DFT results

PET-OMat-S (machine-learned potential) run on AuSbTe2 (No. 160) (remark: without LO-TO splitting) finished: top optical phonon = 149 cm⁻¹
r2SCAN meta-GGA run on NaCl-type stannous sulfide finished: volume = 24 Å³ per atom [experiment: volume 24.39 Å³/atom (diffraction)]
PET-OMat-S (machine-learned potential) run on GaS2SeTi2 (No. 5) finished: energy of formation = -0.8 eV per atom
DFT-LDA run on boron monoarsenide (BAs) (No. 187) finished: elastic constant C33 = 21.57 GPa, elastic constant C44 = 6.08 GPa
DFT (PBEsol) run on L12 LaPd3 finished: mean Fermi velocity = 7.403 10⁵ m/s
DFT (PBE) run on Ce2O6PbSn (No. 146) finished: theoretical smallest direct gap = 1.247 eV
DFT (PBEsol) run on BGaIn2N4 (No. 8), at p = 4 GPa finished: volume = 12 Å³ per atom
PBEsol+D3 run on Cd2Zn6S7Se (P3m1) finished: hole mass (harmonic mean over directions) = 0.544 m_e
DFT (PBE) run on GeNi2Si (No. 31), (010)-plane biaxial strain: +1% finished: volume = 13 Å³ per atom
PBE+U run on CoLi4O6Te (No. 5) finished: largest spin moment on one atom = 2.710 μB
rSCAN run on Pt4GeSi3 (Pm), +1.6% uniaxial strain along [010], other dimensions held finished: theoretical band gap = 0.0 eV
HSE06@PBE run on ZnAl2S4, sheet finished: theoretical band gap = 2.6 eV
DFT (PBEsol) run on FH6NaO6S (No. 146) finished: volume = 8 Å³ per atom
PBE+D3(BJ) run on molybdenum sulfoselenide (MoSeS) (No. 164) finished: volume = 18 Å³ per atom
PBE+U run on La4CoO7 (C2/m) finished: volume = 16 Å³ per atom
DFT-LDA run on barium calcium tantalate (Ba3CaTa2O9) (No. 164) finished: hole mass (harmonic mean over directions) = 1.323 m_e
DFT-LDA run on AsClTa (No. 160) (remark: doubtful: it includes the strain energy of another functional's geometry) finished: energy of formation = -0.6 eV per atom
SCAN run on Mo2W (No. 164), (0001)-plane biaxial strain: -0.5% finished: density of states within about 0.2 eV of the Fermi level = 0.495 states/eV per atom, mean Fermi velocity = 8.236 10⁵ m/s, energy relative to the unstrained cell = 1.259 meV/atom, mean in-plane stress, positive in tension = -2.421 GPa
PBE+SOC run on SiSn (No. 156) finished: density of states within about 0.2 eV of the Fermi level = 0.179 states/eV per atom
DFT (PBEsol) run on K4S4Sn (No. 215) (remark: without LO-TO splitting) finished: top optical phonon = 329 cm⁻¹
MACE-MPA-0 (machine-learned potential) run on BiKO6Ru2 (No. 123) finished: energy of formation = -1.2 eV per atom
SCAN run on MnPb (No. 198) (remark: doubtful: it includes the strain energy of another functional's geometry) finished: energy of formation = 0.3 eV per atom
PET-OMat-S (machine-learned potential) run on vanadium(IV) oxide(R), [001] axis strained uniaxially by -2% (remark: doubtful: it relaxed to a cell whose proportions differ from the given one's by over 8%) finished: energy relative to the unstrained cell = 3.276 meV/atom, uniaxial stress, positive in tension = -4.791 GPa
optB88-vdW run on GaInSe2 (No. 156), biaxially strained by +1.5% in the (0001) plane, cell otherwise fixed finished: mean electron mass = 0.08 electron masses